Computed values

Task: estimate the PBEsol result for CsCl-type VRu.
Answer: compression modulus 276 GPa

Task: estimate the r²SCAN result for AlHfC2 [P-6m2].
Answer: ab-plane electron-phonon resistivity at 300 K 68.61 uOhm cm, phonon-limited resistivity along the c axis at 300 K 15.55 uOhm cm and electron mean free path at 300 K 3.055 nm

Task: estimate the PBEsol result for sudburyite (PdSb) (remark: doubtful).
Answer: electron-phonon coupling constant λ 0.522

Task: estimate the PBEsol result for Ta2Ag [P-3m1].
Answer: volumetric mass density 14.84 g cm⁻³, mean distance to the closest neighbouring atom 2.611 Å, a-axis length 4.822 Å, cell parameter along the c axis 2.611 Å and average Ta-site bond length (14 nearest neighbors) 3.029 Å

Q: What does PET-OMAD-S (machine-learned potential) give for LaIn3 [Pm-3m] (+4.5% uniaxial strain along [110], other dimensions held)?
A: The E_strain is 12.71 meV/atom and the axial stress under uniaxial loading (tensile positive) is 3.225 GPa.

Q: What does r²SCAN give for TiSiC2 [P-4m2]?
A: The lowest q = 0 optical phonon frequency ν_opt (minus sign if imaginary) is 272.0 cm^-1.

Task: estimate the PBE result for Ba2SrAl3Ge3H3 [R3].
Answer: compression modulus 47 GPa

Task: estimate the PBEsol result for InBN2 [P-4m2].
Answer: formation energy from the elements -0.12 eV/atom

Q: What does r²SCAN give for vacancy-ordered double perovskite Cs2TiCl6?
A: The V/N is 30.6 Å3/atom.
When it is measured, the volume is 29.64 Å³/atom (diffraction).

Task: estimate the PBEsol result for Ta2Mo3 [R-3m].
Answer: electronic density of states near the Fermi level (within about 0.2 eV) 0.481 states/eV per atom, G_VRH 104.2 GPa, polycrystalline Young's modulus (Hill) 274.9 GPa, elastic modulus C11 390.8 GPa, elastic modulus C12 177.0 GPa and elastic modulus C13 198.9 GPa

Q: What does MACE-MPA-0+D3(BJ) (machine-learned potential) give for NaN3 [R-3m]?
A: The G_VRH is 15.59 GPa, the polycrystalline Young's modulus (Hill) is 40.52 GPa, the elastic modulus C11 is 46.75 GPa, the elastic modulus C12 is 13.74 GPa, the elastic modulus C13 is 24.83 GPa and the elastic modulus C33 is 117.3 GPa.

Q: What does LDA give for Ir3Ni [P-6m2]?
A: The electronic density of states near the Fermi level (within about 0.2 eV) is 1.324 states/eV per atom and the Fermi-surface average of v_F is 3.519 10⁵ m/s.

Task: estimate the LDA result for antifluorite Mg2Si ((001) biaxial strain, ε = -2.4%).
Answer: calculated E_gap 0.00 eV
When unstrained Mg2Si (antifluorite, Fm-3m) is measured, the band gap is 0.77 eV (0 K).

Q: What does r²SCAN give for SnCN2 [R-3m]?
A: The V/N is 16.2 Å3/atom.

Q: What does PBEsol give for β-cristobalite SiO2 [I-42d] ((110) biaxial strain, ε = -4.5%)?
A: The calculated E_gap is 6.12 eV.
In experiments on unstrained SiO2 (amorphous, fused silica), the band gap is 8.9 eV.

Task: estimate the PET-OMAD-S (machine-learned potential) result for hexagonal close-packed Mg.
Answer: G_VRH 19.65 GPa, polycrystalline Young's modulus (Hill) 49.77 GPa, elastic modulus C11 62.87 GPa, elastic modulus C12 25.17 GPa, elastic modulus C13 18.93 GPa and elastic modulus C33 67.71 GPa
As measured, it has a shear modulus of 17.3 GPa (hcp, polycrystal), a Young's modulus of 44 GPa (hcp), a C11 of 59.3 GPa (hexagonal, single crystal, 298 K), a C12 of 26.2 GPa (hcp, single crystal, 298 K), a C13 of 21.7 GPa (experimental value quoted from the AIP Handbook) and a C33 of 61.5 GPa (hexagonal, single crystal, 298 K).